Calculations on tetragonal barium scandium tantalum oxide Ba2ScTaO6 [P4/mmm] with DFT (PBEsol) (remark: without LO-TO splitting) yield a maximum zone-center phonon frequency (no LO-TO splitting) of 751 cm^-1.

With LDA (VWN), we obtain for tetragonal Ti-Co compound Ti2Co [I4/mcm] a density of states within about 0.2 eV of the Fermi energy of 1.312 states/eV per atom.

With DFT (PBEsol), we obtain for trigonal Ga6P3AsSb2 [P3m1] a lowest ω_opt(Γ) (< 0 if imaginary) of 35.69 cm^-1.

With DFT (PBEsol), we obtain for tetragonal Ta-Nb-W compound Ta4NbW5 [P4/mmm] a C33 of 386.6 GPa, a C44 of 73.84 GPa, a ν_H of 0.360, a longitudinal sound velocity v_l (polycrystalline) of 4.596 km s⁻¹, an aggregate shear-wave velocity V_S of 2.151 km s⁻¹ and a Debye characteristic temperature from elastic data of 283.3 K.

Calculations on CoPt2Ni8 [C2/m] (-1% biaxial strain in the (010) plane) with EAM (force field) yield a V/N of 11 Å3/atom.

Calculations on monoclinic palladium telluride PdTe5 [C2/m] (-1% isotropic strain within the (001) plane) with hybrid DFT (HSE06) yield a theoretical bandgap energy of 0.0 eV.

Calculations on rhombohedral Sb2STe2 [R-3m] with HSE12s yield a theoretical bandgap energy of 0.4 eV.

With r2SCAN+rVV10, we obtain for orthorhombic zinc(II) sulfide [Cmcm] a conduction-band effective mass of 0.50 m₀. As measured, ZnS (F-43m) has an electron mass of 0.2 m_e (infrared cyclotron resonance in pulsed fields).

Calculations on CdMgSeTe [R3m] with DFT (r2SCAN) yield a ρ of 4.627 g/cm3, an average nearest-neighbour interatomic distance of 2.685 Å, a cell parameter a of 4.429 Å, a lattice parameter c of 21.76 Å and an average Mg-site bond length (4 nearest neighbors) of 2.685 Å.

With DFT (PBEsol), we obtain for orthorhombic GaAl5SbAs5 [Pmm2] (under +4.5% shear between [100] and [010]) a theoretical bandgap energy of 0.9 eV.

With DFT (PBEsol), we obtain for hexagonal strontia [P63/mmc] a conduction-band effective mass of 0.69 m₀. Measurements on SrO (Fm-3m) find an electron mass of 0.77 m_e (polaron, Hall mobility).

With PET-MAD-S 1.6 (machine-learned potential), we obtain for Na2ScAsSe2S2 [P2/m] a shear modulus (VRH average) of 32.35 GPa, an isotropic Young's modulus in the Voigt–Reuss–Hill (VRH) scheme of 79.46 GPa, a ν_H of 0.228, a longitudinal sound velocity v_l (polycrystalline) of 4.988 km s⁻¹, an aggregate shear-wave velocity V_S of 2.960 km s⁻¹ and a Debye characteristic temperature from elastic data of 349.3 K.

Calculations on monoclinic C5H5ClIAs [P21/m] with TASK (remark: doubtful) yield a conduction-band effective mass of 1.71 m₀.

Calculations on HfRuBr6 [P-31m] with DFT (LDA) yield a conduction-band effective mass of 1.13 m₀.

With hybrid DFT (HSE06), we obtain for orthorhombic Ti-Nb compound TiNb2 [Cmcm] (+2% isotropic strain within the (100) plane) a V/N of 18 Å3/atom.

With GAM, we obtain for Sc4Co2Cu [R-3m] (remark: doubtful: it relaxed to a cell whose proportions differ from the given one's by over 8%) a density of states within about 0.2 eV of the Fermi energy of 1.015 states/eV per atom.

Calculations on trigonal calcium copper selenide CaCu2Se2 [P-3m1] with DFT (r2SCAN) yield a ρ of 5.516 g/cm3, an average nearest-neighbour interatomic distance of 2.575 Å, a cell parameter a of 4.080 Å, a lattice parameter c of 6.787 Å and an average Cu-site bond length (7 nearest neighbors) of 2.662 Å.

Calculations on CdAl7 [Fm-3m] with GAM yield a lowest ω_opt(Γ) (< 0 if imaginary) of 98.54 cm^-1.

Calculations on hexagonal titanium tungsten aluminum carbide TiWAlC [P-6m2] (uniaxially strained by -0.5% along [1-100]) with DFT (r2SCAN) yield a V/N of 13 Å3/atom.

With DFT (PBEsol), we obtain for In2PAs [P-3m1] (P-3m1 order with 12% unlike pairs) a density of states within about 0.4 eV of the Fermi energy of 0.398 states/eV per atom.

With DFT (r2SCAN), we obtain for tetragonal Zr-Ti-Zn-Ga compound ZrTiZnGa [I-4m2] (-3.6% isotropic strain within the (001) plane) a perpendicular strain ε_⊥ along the (001) normal of 4.481 %.

With HSE12, we obtain for monoclinic BeMg2Te2Se [Cm] a theoretical minimum direct band gap of 2.693 eV.

With PET-OMat-S (machine-learned potential), we obtain for CsCl-type CoSi [Pm-3m] (+1% uniaxial strain along [111], other dimensions held) an E_strained − E_unstrained of 0.960 meV per atom and a tension-positive uniaxial stress of 2.842 GPa.

With vdW-DF-cx, we obtain for rhombohedral Ge3Te4 [R-3m] a density of states within about 0.2 eV of the Fermi energy of 0.532 states/eV per atom.

With hybrid DFT (HSE06), we obtain for Cs3SO4H [P-43m] (+2% uniaxial strain along [111], other dimensions held) a theoretical bandgap energy of 3.9 eV.

Calculations on W2IrPtNi2 [P4mm] with DFT (PBEsol) yield a bulk modulus K of 290 GPa.

Calculations on Cs2MgSnS4 [I-42m] with r2SCAN-L yield an E_f of -1.2 eV/atom.

Calculations on Li6Pb4TaNbN8 [C2] with hybrid DFT (HSE06) yield an onset energy of strong light absorption (abs. coeff. 10/μm) of 2.973 eV, a R at 589 nm of 26.32 %, a 589 nm refractive index of 3.107, an absorption index k at 589 nm of 0.000, a 193 nm refractive index of 2.155 and an absorption index k at 193 nm of 2.277.

Calculations on orthorhombic Ba-Mg-Zn-Ga compound BaMgZnGa2 [F222] with DFT (r2SCAN) yield a density of states within about 0.4 eV of the Fermi energy of 0.423 states/eV per atom and an energy difference ΔE with respect to the I-4m2 ordered configuration of -3.895 meV per atom.

Calculations on monoclinic iron manganese sulfide FeMnS3 [P21/m] with DFT (PBEsol) yield an E_f of -0.6 eV/atom.

With r2SCAN+D3(BJ), we obtain for orthorhombic scandium thallium telluride ScTlTe3 [Cmc21] a V/N of 33 Å3/atom.

Calculations on cubic lanthanum yttrium selenide La6YSe8 [Fm-3m] with PET-OMat-S (machine-learned potential) yield a lowest ω_opt(Γ) (< 0 if imaginary) of 63.65 cm^-1.